Crystal, Symmetry, Case, Method, Remark, Computed band gap [eV], expt.
monoclinic TlGaSe2, C2/c, -, r2SCAN+D3, D3 may have made this false, 1.7, band gap 1.93 eV
Sn2P2Se6, P21/c, on the r2SCAN+rVV10 structure, PBE0, -, 2.3, band gap 1.73 eV (single crystal)
rock-salt CaO, -, -, optB88-vdW, -, 3.7, band gap 7.03 eV
K3CdB5O10, P2_1/c, geometry optimized with r2SCAN, an optimally tuned hybrid with r2SCAN's spin-orbit coupling, -, 7.7, -
Th3P4-type La3Te4, -, -, "r2SCAN, corrected for spin-orbit coupling", -, 0.0, -
baryte (BaSO4), -, -, r2SCAN0, -, 9.4, -
HoN, Fm-3m, -, HSE06+D3, 4f levels left out, 0.8, "HoN (Fm-3m): smallest direct gap 1.48 eV (film, optical spectroscopy)"
CdMoTeO6, P-42_1m, -, r2SCAN0, -, 5.4, band gap 3.59 eV (tetragonal)
orthorhombic I, -, -, rev-vdW-DF2, -, 0.8, band gap 1.24 eV
NaLuS2, R-3m, on the r2SCAN structure, LAK, -, 3.0, -
Cs2AgBiBr6 double perovskite, -, -, HSE06 hybrid DFT, -, 2.2, "band gap 1.95 eV (double perovskite, diffuse reflectance)"
cesium cadmium tin selenide Cs2CdSn3Se8, P2_12_12_1, -, r2SCAN0, -, 3.2, band gap 2.16 eV (orthorhombic)
tetragonal MgF2, -, geometry optimized with r2SCAN, mBJ, -, 11.4, band gap 12.0 eV
orthorhombic LaInO3, Pnma, geometry optimized with r2SCAN, G₀W₀@HSE06, -, 5.1, -
cubic Y2O3, Ia-3, geometry optimized with r2SCAN, G₀W₀@HSE06, -, 6.7, band gap 5.8 eV
trirutile ZnSb2O6, -, geometry optimized with r2SCAN, "G₀W₀@r2SCAN, plus r2SCAN's shift by spin-orbit coupling", -, 3.2, "band gap 3.38 eV (tri-rutile, single crystal, optical absorption)"
Pb2VO2(SeO3)2Cl, P2_1, geometry optimized with r2SCAN, LC-ωPBE, -, 7.5, Pb2VO2(SeO3)2Cl (monoclinic): band gap 2.41 eV
WOCl4, I4, -, rVV10, -, 1.8, -
GdScS3, Pnma, -, DFT (PBEsol), -, 1.2, band gap 2.1 eV (optical band gap)
SbSBr, Pnma, -, HSE06+D3, -, 2.3, band gap 2.2 eV
Tl2S, R3, -, HSE06 hybrid DFT, -, 1.2, "band gap 1.12 eV (anti-CdI2-type superstructure, optical absorption)"
gallium bromide GaBr3, P2_1/c, -, DFT (PBE), -, 3.4, -
aragonite-type PbCO3, -, -, rev-vdW-DF2, -, 3.3, band gap 4.4 eV
KNbO3, Pm-3m, -, r2SCAN0, -, 3.9, -